Compound	Space group	System	Functional	Result	measured
RuO2 (ruthenium oxide)	C2/m	-	DFT (PBEsol)	elastic Debye temperature 461.5 K	RuO2 (P42/mnm): Debye temperature 587 K (single crystal, calorimetric, T^3 term of specific heat)
LaLuO3	P3m1	-0.75% uniaxial strain along [11-20]	DFT (PBEsol)	volume 14 Å³/atom	-